| Formula | Symmetry | System | Theory | Remark | Result | expt. |
|---|---|---|---|---|---|---|
| CsCl-type CoFe | - | - | LDA | - | density of states within about 0.2 eV of the Fermi energy 1.001 states/eV per atom; average band velocity magnitude at E_F 3.295 10⁵ m/s; near-E_F spin polarization -70.93 %; largest local spin magnetic moment μ_spin 2.563 Bohr magnetons | ordered moment 2.8 μB (for Fe, ordered alloy, approximate, neutron diffraction and magnetization) |
| PdCoNi4 intermetallic | Pmmm | - | LDA | - | density of states within about 0.2 eV of the Fermi energy 1.343 states/eV per atom; near-E_F spin polarization -74.85 %; largest local spin magnetic moment μ_spin 1.718 Bohr magnetons | - |
| PdPt4 | C2/m | +0.5% uniaxial strain along [010] | r2SCAN | - | density of states within about 0.2 eV of the Fermi energy 1.795 states/eV per atom; E_strain 0.220 meV/atom; σ (uniaxial, tension positive) 0.735 GPa | - |
| Ti3Cu4 intermetallic | I4/mmm | -1.2% (001) biaxial strain | r2SCAN | - | density of states within about 0.2 eV of the Fermi energy 0.390 states/eV per atom; near-E_F spin polarization -6.17 %; largest local spin magnetic moment μ_spin 0.410 Bohr magnetons; E_strain 3.032 meV/atom; mean in-plane stress σ_∥ (positive = tensile) -2.646 GPa | unstrained Ti3Cu4 (I4/mmm): ordered moment 0.17 μB (single crystal, for Ti, 5 K, single-crystal neutron diffraction) |
| Ti | R-3m | uniaxial strain ∥ [1-100]: -1.6% | r2SCAN | - | density of states within about 0.2 eV of the Fermi energy 1.087 states/eV per atom; average band velocity magnitude at E_F 2.926 10⁵ m/s; E_strain 2.322 meV/atom; σ (uniaxial, tension positive) -2.298 GPa | - |
| Ti3Mo2Al intermetallic | P4/mmm | - | v2-sregTM | - | density of states within about 0.2 eV of the Fermi energy 1.012 states/eV per atom | - |
| La2InO2 | I4/mmm | -0.8% biaxial strain in the (001) plane | HSEsol | - | density of states within about 0.2 eV of the Fermi energy 0.544 states/eV per atom; E_strain 0.939 meV/atom; mean in-plane stress σ_∥ (positive = tensile) -0.938 GPa | - |
| FeTi2Si2 (iron titanium silicide) | C2/m | -3% (001) biaxial strain | r²SCAN+rVV10 | - | density of states within about 0.2 eV of the Fermi energy 0.470 states/eV per atom | - |
| Ba2TaO4 (barium tantalum oxide) | I4/mmm | uniaxial strain ∥ [001]: +0.8% | PBEsol | - | density of states within about 0.2 eV of the Fermi energy 0.310 states/eV per atom; E_strain 0.619 meV/atom; σ (uniaxial, tension positive) 1.281 GPa | - |
| MgCo2BiO6 (magnesium cobalt bismuth oxide) | R3 | -2% (0001) biaxial strain | PBEsol | - | density of states within about 0.2 eV of the Fermi energy 0.394 states/eV per atom; E_strain 8.900 meV/atom; mean in-plane stress σ_∥ (positive = tensile) -7.035 GPa | - |
| TaCo intermetallic | Pm-3m | -3% (001) biaxial strain | LDA | not the ground state | density of states within about 0.2 eV of the Fermi energy 1.474 states/eV per atom; average band velocity magnitude at E_F 3.450 10⁵ m/s; near-E_F spin polarization -4.38 %; largest local spin magnetic moment μ_spin 0.148 Bohr magnetons | - |
| RhCuSn3 intermetallic | I4mm | at the lattice parameters of RhCuAl3 | LDA | - | density of states within about 0.2 eV of the Fermi energy 0.462 states/eV per atom | - |
| ZrTaSnS6 (zirconium tantalum tin sulfide) | Cm | - | optB88-vdW | - | density of states within about 0.2 eV of the Fermi energy 0.267 states/eV per atom | - |
| BaLa2Se3 (barium lanthanum selenide) | P-3m1 | - | LDA+U | - | density of states within about 0.2 eV of the Fermi energy 0.439 states/eV per atom | - |
| Nb2Co2In intermetallic | P4/mbm | - | r2SCAN | - | density of states within about 0.2 eV of the Fermi energy 0.702 states/eV per atom | - |
| Ta4ZrFe5 intermetallic | P4/mmm | at 6 GPa | HSE06 | - | density of states within about 0.2 eV of the Fermi energy 0.532 states/eV per atom; near-E_F spin polarization 20.77 %; largest local spin magnetic moment μ_spin 2.478 Bohr magnetons | - |
| Ba2HfTaO6 (barium hafnium tantalum oxide) | P4/mmm | -2% (110) biaxial strain | LAK | - | density of states within about 0.2 eV of the Fermi energy 0.237 states/eV per atom | - |
| Al4N2AsSb | P3m1 | at 10 GPa | vdW-DF-C09 | - | density of states within about 0.2 eV of the Fermi energy 0.248 states/eV per atom | - |
| Ni4Au3 intermetallic | I4/mmm | - | WC | - | density of states within about 0.2 eV of the Fermi energy 1.226 states/eV per atom; near-E_F spin polarization -67.37 %; largest local spin magnetic moment μ_spin 0.525 Bohr magnetons | - |
| Fr2CuCl5 | P4/mmm | - | r2SCAN | - | density of states within about 0.2 eV of the Fermi energy 0.363 states/eV per atom; near-E_F spin polarization 61.42 % | - |
| NiIn5 intermetallic | P4/mmm | - | WC | - | density of states within about 0.2 eV of the Fermi energy 0.545 states/eV per atom; relative total energy (Pmma phase taken as zero) 47.05 meV/atom | - |
| CrV2Te4 (chromium vanadium telluride) | Cm | - | r2SCAN | - | density of states within about 0.2 eV of the Fermi energy 0.448 states/eV per atom; near-E_F spin polarization 23.40 %; largest local spin magnetic moment μ_spin 3.139 Bohr magnetons | - |
| Pt2GeSi | P4/nmm | on the lattice of Ni2GeSi | PBEsol | - | density of states within about 0.2 eV of the Fermi energy 0.104 states/eV per atom | - |
| ZrCrCu intermetallic | P4/nmm | - | r2SCAN | not the ground state; doubtful | density of states within about 0.2 eV of the Fermi energy 1.083 states/eV per atom | - |
| TaMn4Mo5 intermetallic | P4/mmm | - | WC | - | density of states within about 0.2 eV of the Fermi energy 1.165 states/eV per atom; near-E_F spin polarization 52.50 %; largest local spin magnetic moment μ_spin 1.701 Bohr magnetons | - |
| Y2PN2 | I4/mmm | - | HSE06 | - | density of states within about 0.2 eV of the Fermi energy 0.356 states/eV per atom | - |
| Sn4Se5 (tin selenide) | I4/m | under +4.5% shear between [100] and [001] | r2SCAN | - | density of states within about 0.2 eV of the Fermi energy 0.460 states/eV per atom; E_strain 2.222 meV/atom; shear stress 0.581 GPa | - |
| Cu2Se3 (copper selenide) | Immm | - | TM | - | density of states within about 0.2 eV of the Fermi energy 0.356 states/eV per atom | - |
| Y3Ir2AgIn3 intermetallic | P-62m | at 4 GPa | LDA | - | density of states within about 0.2 eV of the Fermi energy 0.643 states/eV per atom | - |
| V4C2AsSe | P-6m2 | - | optB86b-vdW | - | density of states within about 0.2 eV of the Fermi energy 0.698 states/eV per atom | - |
| BaSrRhPb intermetallic | R3m | at the lattice parameters of BaSrRhGe | r²SCAN-L | - | density of states within about 0.2 eV of the Fermi energy 0.800 states/eV per atom; average band velocity magnitude at E_F 2.533 10⁵ m/s | - |
| HfTi2Al2N5 (hafnium titanium aluminum nitride) | R-3m | - | AM05+SOC | - | density of states within about 0.2 eV of the Fermi energy 0.258 states/eV per atom | - |